Calculated properties

* LaAsO4 (Cmc21): SevenNet-l3i5 (machine-learned potential) (remark: without LO-TO splitting) maximum zone-center phonon frequency (no LO-TO splitting) 763 cm^-1
* rock-salt NaBr (Fm-3m), +1.2% biaxial strain in the (001) plane: r2SCAN+rVV10 (remark: doubtful; without LO-TO splitting) maximum zone-center phonon frequency (no LO-TO splitting) 154 cm^-1; vs expt.: NaBr (Fm-3m): highest zone-centre phonon 135 cm⁻¹ (film, far-infrared transmission)
* CaH$_2$O$_2$, two-dimensional crystal, in-plane strain: -1.5%, biaxial: PBE (remark: without LO-TO splitting) maximum zone-center phonon frequency (no LO-TO splitting) 3805 cm^-1
* Pb$_4$C$_3$Ge (P$\bar{4}$3m, no. 215): r2SCAN (remark: without LO-TO splitting) maximum zone-center phonon frequency (no LO-TO splitting) 463 cm^-1
* potassium magnesium antimonide (KMgSb) (P4/nmm, no. 129), (001) plane strained biaxially by -3%: LDA (remark: without LO-TO splitting) maximum zone-center phonon frequency (no LO-TO splitting) 285 cm^-1
* MoP (P-6m2): PBE (remark: without LO-TO splitting) maximum zone-center phonon frequency (no LO-TO splitting) 400 cm^-1; vs expt.: highest zone-centre phonon 409 cm⁻¹ (single crystal, Raman at room temperature)
* ordered Hf$_{0.5}$Zr$_{0.5}$Se$_2$, two-dimensional crystal, uniaxially strained by +2% along a shortest lattice vector: PET-MAD-S 1.6 (machine-learned potential) (remark: without LO-TO splitting) maximum zone-center phonon frequency (no LO-TO splitting) 239 cm^-1
* MnFe2Co2Ni7 (Pmmm): MEAM (force field) (remark: without LO-TO splitting) maximum zone-center phonon frequency (no LO-TO splitting) 301 cm^-1
* YAl2N3 (Immm): PBEsol (remark: without LO-TO splitting) maximum zone-center phonon frequency (no LO-TO splitting) 652 cm^-1
* Li2LuCl5 (I4/m): SevenNet-l3i5 (machine-learned potential) (remark: without LO-TO splitting) maximum zone-center phonon frequency (no LO-TO splitting) 499 cm^-1
* intermetallic TiMo$_3$ (Cmmm, no. 65): PBE (remark: without LO-TO splitting) maximum zone-center phonon frequency (no LO-TO splitting) 248 cm^-1
* AlSi$_2$TaO$_8$ (I$\bar{4}$m2, no. 119), in the unit cell of ScSi$_2$TaO$_8$: LDA (remark: without LO-TO splitting) maximum zone-center phonon frequency (no LO-TO splitting) 984 cm^-1
* cesium niobium selenide (CsNbSe$_3$) (Pm$\bar{3}$m, no. 221): vdW-DF-cx (remark: without LO-TO splitting) maximum zone-center phonon frequency (no LO-TO splitting) 192 cm^-1
* intermetallic LiPtAuGa (F$\bar{4}$3m, no. 216): PBE (remark: without LO-TO splitting) maximum zone-center phonon frequency (no LO-TO splitting) 331 cm^-1
* K$_2$HF (P4/mmm, no. 123), (110) plane strained biaxially by +1%: r2SCAN (remark: without LO-TO splitting) maximum zone-center phonon frequency (no LO-TO splitting) 652 cm^-1
* cassiterite (SnO$_2$), [001] axis strained by +2%, remaining dimensions unchanged: PBEsol (remark: without LO-TO splitting) maximum zone-center phonon frequency (no LO-TO splitting) 712 cm^-1; vs expt.: unstrained SnO2 (rutile, P42/mnm): highest zone-centre phonon 779.2 cm⁻¹ (powder, Raman)
* hafnium sulfide (HfS$_2$) (P$\bar{3}$m1, no. 164), in the unit cell of HfSe$_2$: rev-vdW-DF2 (remark: without LO-TO splitting) maximum zone-center phonon frequency (no LO-TO splitting) 302 cm^-1; vs expt.: unstrained HfS2 (1T, P-3m1): highest zone-centre phonon 337.4 cm⁻¹ (single crystal, 300 K, Raman scattering)
* 3C-SiC (F$\bar{4}$3m, no. 216), [110] axis strained by +3%, remaining dimensions unchanged: PBEsol (remark: without LO-TO splitting) maximum zone-center phonon frequency (no LO-TO splitting) 779 cm^-1; vs expt.: unstrained SiC (3C (zinc blende), F-43m): highest zone-centre phonon 797.5 cm⁻¹ (292 K, FTIR reflectance)
* Ba$_2$InPO$_6$ (P4/mmm, no. 123): PBEsol (remark: without LO-TO splitting) maximum zone-center phonon frequency (no LO-TO splitting) 1028 cm^-1
* ordered ZnS$_{0.6}$Te$_{0.4}$ (R3m, no. 160): LDA (remark: without LO-TO splitting) maximum zone-center phonon frequency (no LO-TO splitting) 341 cm^-1
* TlGeI$_3$ (R3m, no. 160): LDA (remark: without LO-TO splitting) maximum zone-center phonon frequency (no LO-TO splitting) 125 cm^-1
* In4GaAsSb4 (R-3m): PET-OMat-S (machine-learned potential) (remark: without LO-TO splitting) maximum zone-center phonon frequency (no LO-TO splitting) 116 cm^-1
* WCo2 (P-3m1), on the lattice of WMo2: PET-OMat-S (machine-learned potential) (remark: without LO-TO splitting) maximum zone-center phonon frequency (no LO-TO splitting) 129 cm^-1
* MnVAsSb (P3m1): PET-OMat-S (machine-learned potential) (remark: without LO-TO splitting) maximum zone-center phonon frequency (no LO-TO splitting) 239 cm^-1
* LiHgP (F-43m), +3% biaxial strain in the (111) plane: PBE (remark: without LO-TO splitting) maximum zone-center phonon frequency (no LO-TO splitting) 243 cm^-1
* rock-salt InN, at a pressure of 6 GPa: GFN1-xTB (tight binding) (remark: without LO-TO splitting) maximum zone-center phonon frequency (no LO-TO splitting) 280 cm^-1; vs expt.: InN (F-43m): highest zone-centre phonon 457 cm⁻¹ (film, Raman scattering)
* CaZn2As2 (P-3m1): PBEsol (remark: without LO-TO splitting) maximum zone-center phonon frequency (no LO-TO splitting) 214 cm^-1
* ordered W$_{0.5}$Mo$_{0.5}$ (Cmmm, no. 65): PET-OMat-S (machine-learned potential) (remark: without LO-TO splitting) maximum zone-center phonon frequency (no LO-TO splitting) 240 cm^-1
* intermetallic CoPt (Pm$\bar{3}$m, no. 221): PBE (remark: without LO-TO splitting) maximum zone-center phonon frequency (no LO-TO splitting) 195 cm^-1
* c-ZrO$_2$: PBE (remark: without LO-TO splitting) maximum zone-center phonon frequency (no LO-TO splitting) 550 cm^-1; vs expt.: ZrO2 (monoclinic, P21/c): highest zone-centre phonon 753 cm⁻¹ (powder, Raman spectroscopy)
* Te-I, (0001) plane strained biaxially by -1.5%: LDA (remark: without LO-TO splitting) maximum zone-center phonon frequency (no LO-TO splitting) 123 cm^-1; vs expt.: unstrained Te (P3121): highest zone-centre phonon 141.2 cm⁻¹ (powder, Raman)
* SrAlGe (P-6m2): r2SCAN (remark: without LO-TO splitting) maximum zone-center phonon frequency (no LO-TO splitting) 359 cm^-1